First-principles data

When FeNi2Ge (P4/mmm, #123) is calculated with GGA-PBEsol (remark: not the ground state), the cell length a is 3.531 Å and the c lattice constant is 3.586 Å.

When IrFe2Ni (P4/mmm, #123) is calculated with GGA-PBE, the highest spin moment of any atom is 2.726 Bohr magnetons.

When a neutral Na vacancy (site 4 of 4) in Na4Mg4Sb3P (Cm) (48-atom cell, from the pure elements) is calculated with r²SCAN, the defect formation enthalpy ΔH_f is 1.85 eV.

When the Fe2PtPd (110) surface (Pmmm, #47) (6.5 Å slab) is calculated with PET-OMat-S (machine-learned potential), the surface energy σ is 1.70 J/m².

We ran HSE06@PBE on the (110) surface of NaSbO2 (C2/c) (9.2 Å film) and found that its ionisation energy is 4.74 eV.

When a substitutional Ag impurity at the Be site in beryllium bromide (C2/c, #15) (substitution level 1/10) is calculated with r²SCAN, the total magnetization of the cell is 1 Bohr magnetons and the highest spin moment of any atom is 0.267 Bohr magnetons.

We ran MACE-MPA-0 (machine-learned potential) on Cd2Hg3Se2Te3 (Imm2) (remark: without LO-TO splitting) and found that its highest Γ-point phonon frequency is 164 1/cm.

In experiments on SrSb2O6 (P-31m), the band gap is 5.0 eV (powder, optical). We ran HSE06@PBE on PbSb2O6-type strontium metaantimonate (P-31m, #162) and found that its calculated band gap is 4.66 eV.

When a 2D sheet of InGaSe2 (P63mc, #186) (2 layers thick) is calculated with r²SCAN+D3(BJ), the calculated smallest valence-to-conduction band gap at the same k-point is 1.490 eV.

When a substitutional P impurity at the As site (5-fold site) in tantalum diarsenide (C2/m, #12) (8.33% P doping) is calculated with HSE, the calculated E_LUMO − E_HOMO is 0.133 eV.

When titanium nitride (I4/mmm, #139) (-0.75% biaxial strain in the (001) plane) is calculated with GGA-PBE, the DOS within ~0.4 eV of E_F is 0.407 states/eV per atom.

We ran PW91 on PbHgTe2 (R3m) and found that its harmonic average of the effective mass of holes over crystal directions is 0.421 m_0.

When the (100) surface of SiSn (Ama2) (8.4 Å film, hydrogen-capped) is calculated with r²SCAN+rVV10, the ionisation energy is 4.76 eV.

Measurements on CaPd2As2 (I4/mmm) find a = 4.299, c = 10.102 Å. When CaPd2As2 (I4/mmm) is calculated with r²SCAN, the cell length a is 4.302 Å and the c lattice constant is 10.25 Å.

We ran GGA-PBE on Rb2CaSnCl5Br (Amm2, #38) (remark: doubtful: it includes the strain energy of another functional's geometry) and found that its formation energy referenced to the Cmmm phases of Rb2Ca2Cl5Br and Rb2Sn2Cl5Br is 10.69 meV atom⁻¹.

When a (010) film of ZrSiN2F2 (about 7 Å thick (on the ordered crystal's own axes), with Br for the outermost F) is calculated with r²SCAN, the electron affinity is 2.86 eV.